| crystal | symmetry | system | theory | remark | result | measured |
|---|---|---|---|---|---|---|
| KLaTi2O6 | Amm2 | Se substituting for O (site 3 of 3), 1 in 24 | GW (G0W0 from r2SCAN) | - | calculated width of the largest electronic gap close to E_F 3.554 eV; calculated highest occupied to lowest unoccupied eigenvalue gap 3.554 eV | - |
| Pb5S2SeTe2 | Imm2 | - | HSE | - | calculated width of the largest electronic gap close to E_F 0.785 eV; calculated highest occupied to lowest unoccupied eigenvalue gap 0.785 eV | - |
| monoclinic Bi₃SbSTe₅ | Cm | neutral Bi vacancy (VBi) (site 2 of 3), simulation box of 30 atoms | PBEsol+D3(BJ) | doubtful: the moment doesn't fit the electron count, so bands are partly filled on this k-mesh | calculated width of the largest electronic gap close to E_F 0.357 eV; calculated highest occupied to lowest unoccupied eigenvalue gap 0.000 eV | - |
| KZn2BO3Br2 | R32 | As substituting for O, 1 in 12 | HSE | - | calculated width of the largest electronic gap close to E_F 1.873 eV; calculated highest occupied to lowest unoccupied eigenvalue gap 1.824 eV; net spin magnetisation per cell 1 μB; maximum spin magnetic moment on a single atom 0.252 μB | undoped KZn2BO3Br2 (R32): optical gap 5.93 eV (UV absorption) |
| ThFe4P12 | Im-3 | - | TPSS | - | calculated width of the largest electronic gap close to E_F 0.512 eV; calculated highest occupied to lowest unoccupied eigenvalue gap 0.512 eV | - |
| tetragonal ordered K₀.₅Na₀.₅MgP | P4mm | neutral Mg self-interstitial (Mgᵢ), simulation box of 24 atoms | mTASK | - | calculated width of the largest electronic gap close to E_F 1.576 eV; calculated highest occupied to lowest unoccupied eigenvalue gap 0.742 eV | - |
| monoclinic Ac₂ZnMnO₆ | C2/m | neutral antisite Mn on the Ac sublattice (MnAc), simulation box of 30 atoms | B3LYP | - | calculated width of the largest electronic gap close to E_F 2.851 eV; calculated highest occupied to lowest unoccupied eigenvalue gap 2.851 eV; net spin magnetisation per cell 13 μB; maximum spin magnetic moment on a single atom 3.495 μB | - |
| TeAsCl | - | Cl-site S (SCl) in a sheet, 1 out of 12 | N12 | - | calculated width of the largest electronic gap close to E_F 1.725 eV; calculated highest occupied to lowest unoccupied eigenvalue gap 0.000 eV | - |
| orthorhombic cadmium metastannate (CdSnO₃) | Pnma | Sn-site Bi (BiSn), 1 out of 8 | r²SCAN | - | calculated width of the largest electronic gap close to E_F 1.150 eV; calculated highest occupied to lowest unoccupied eigenvalue gap 0.000 eV | undoped CdSnO3 (Pnma): band gap 3.0 eV (powder) |
| hexagonal aluminium oxide (Al₂O₃) | P6₃/mmc | neutral Al vacancy (VAl) (5-fold site), simulation box of 40 atoms | HSE | - | calculated width of the largest electronic gap close to E_F 4.315 eV; calculated highest occupied to lowest unoccupied eigenvalue gap 0.000 eV; net spin magnetisation per cell 3 μB; maximum spin magnetic moment on a single atom 0.459 μB | undoped Al2O3 (α (sapphire), R-3c): band gap 8.8 eV |
| Cd6S5Se | C222 | I substituting for S (site 2 of 3), 1 in 10 | r²SCAN | - | calculated width of the largest electronic gap close to E_F 1.366 eV; calculated highest occupied to lowest unoccupied eigenvalue gap 0.000 eV | - |
| cubic CuH₃NCl | I2₁3 | - | DSH | - | calculated width of the largest electronic gap close to E_F 5.492 eV; calculated highest occupied to lowest unoccupied eigenvalue gap 5.492 eV | - |
| monoclinic SrGeN₂ | P2₁/c | neutral Ge self-interstitial (Geᵢ), simulation box of 32 atoms | ωB97X | - | calculated width of the largest electronic gap close to E_F 7.868 eV; calculated highest occupied to lowest unoccupied eigenvalue gap 7.868 eV | - |
| orthorhombic Ga₃NP₂ | Imm2 | P-site Sb (SbP), 1 out of 10 | HSE | - | calculated width of the largest electronic gap close to E_F 0.819 eV; calculated highest occupied to lowest unoccupied eigenvalue gap 0.819 eV | - |
| cubic MnHfF₆ | Fm3̄m | - | TASK | - | calculated width of the largest electronic gap close to E_F 5.407 eV; calculated highest occupied to lowest unoccupied eigenvalue gap 5.407 eV | - |
| ST12 germanium | - | substitutional Te atom (TeGe) (site 2 of 2), x_Te = 2.08% | GFN1-xTB (tight binding) | doubtful | calculated width of the largest electronic gap close to E_F 0.223 eV | - |